Simulation summary

[PBE] orthorhombic HfSn2GeO8 (space group Pmmm), (100) biaxial strain, ε = -0.8%: calculated energy band gap = 1.15 eV
[PBEsol] orthorhombic Ta2ZrTiO8 (space group Pmm2): atomic volume = 10.4 Å^3/atom
[PET-OMAD-S (machine-learned potential)] cubic Ta4C3N (space group Pm-3m) (remark: without LO-TO splitting): highest-frequency Γ mode without LO–TO splitting = 635 cm^-1
[rigid-ion Morse (force field)] cubic strontium tin oxide (space group Pm-3m): Voigt–Reuss–Hill shear modulus = 92.97 GPa, aggregate Young's modulus Y (VRH) = 232.5 GPa, elastic modulus C11 = 288.4 GPa, elastic modulus C12 = 88.65 GPa, elastic modulus C44 = 88.63 GPa, Poisson's ratio (Voigt–Reuss–Hill average) = 0.250
[SevenNet-0 (machine-learned potential)] tetragonal TaAgCo2 (space group P4/mmm): formation energy = 0.18 eV atom⁻¹
[HSE06] bromellite (beryllium monoxide), under biaxial strain of +2.4% in the (10-10) plane, other dimensions fixed: calculated energy band gap = 8.92 eV; vs lab value: unstrained BeO (wurtzite, P63mc): band gap = 10.6 eV
[LDA] monoclinic TiPt3SSe7 (space group Pm), +2.4% uniaxial strain parallel to [010]: density of states N(E) averaged over approximately E_F ± 0.4 eV = 0.248 states/eV per atom
[HSE06+D3(BJ)] indium sesquitelluride, two-dimensional (2D) nanosheet, at the lattice parameters of Sb2Te3: calculated energy band gap = 1.42 eV
[r²SCAN] orthorhombic TaRuSi (space group Ima2): atomic volume = 14.6 Å^3/atom
[PET-MAD-S 1.6 (machine-learned potential)] monoclinic In2B2N3P (space group Cm) (remark: without LO-TO splitting): highest-frequency Γ mode without LO–TO splitting = 1134 cm^-1
[GFN1-xTB (tight binding)] monoclinic In2Ga3N5 (space group C2): wavenumber of the lowest-lying optical phonon at the Brillouin zone centre (negative if imaginary) = 100.2 cm^-1
[PBEsol] monoclinic InLi7O4 (space group C2/m): m_h* (harmonic average over directions) = 3.457 m0
[PBE] hexagonal tungsten(IV) sulfide (space group P6_3/mmc), (0001) biaxial strain, ε = -0.5%: calculated energy band gap = 0.89 eV; vs lab value: unstrained WS2 (P63/mmc): band gap = 1.3 eV (approximate)
[PBEsol] HfZrSi2O8 (space group C2/m) (remark: doubtful): m_h* (harmonic average over directions) = 2.491 m0
[GW (G₀W₀@PBEsol)] zinc-blende ZnSe (space group F-43m): calculated energy band gap = 2.32 eV; vs lab value: band gap = 2.67 eV (cubic, 300 K)
[PBEsol] TaVN2 (space group P4/mmm), at 10 GPa: a-axis length = 2.987 Å, unit-cell parameter c = 4.213 Å, crystal density = 11.48 g/cm³, average nearest-neighbor distance = 2.106 Å, d_min(Ta–first shell) = 2.106 Å, maximum first-shell Ta–neighbour separation r_max = 2.112 Å
[PET-OMat-S (machine-learned potential)] KCrSe2 (space group R-3m): formation energy = -0.83 eV atom⁻¹
[GLLB-SC] monoclinic Sn3GeSi2N8 (space group Pm): electron effective mass m* = 0.27 m0
[r2SCAN+rVV10] indium monoantimonide, -1% uniaxial strain parallel to [111]: energy relative to the unstrained structure = 0.774 meV per atom, uniaxial stress (tension positive) = -0.711 GPa
[PBEsol] CsCl-type ZrRu, (001) biaxial strain, ε = -2.4%: atomic volume = 16.4 Å^3/atom; vs lab value: unstrained ZrRu (Pm-3m): volume = 17.16 Å³/atom (diffraction)
[r²SCAN] rocksalt lithium iodide: melting point = 606.2 K; vs lab value: melting point = 742 K (evaluated literature value)
[PBEsol] Bi2ScFeO6 (space group R3), +2% biaxial strain in the (11-20) plane: largest single-site spin moment (m_max) = 3.938 μB, energy relative to the unstrained structure = 4.436 meV per atom, mean in-plane stress (negative in compression) = 2.914 GPa
[EAM (force field)] rhombohedral CoCu3Al3 (space group R3m) (remark: doubtful: it relaxed to a cell whose proportions differ from the given one's by over 8%; without LO-TO splitting): highest-frequency Γ mode without LO–TO splitting = 290 cm^-1
[PBE] monoclinic CdMnTe2 (space group Cm), +1.5% uniaxial strain parallel to [100]: largest single-site spin moment (m_max) = 4.667 μB, energy relative to the unstrained structure = 0.977 meV per atom, uniaxial stress (tension positive) = 0.579 GPa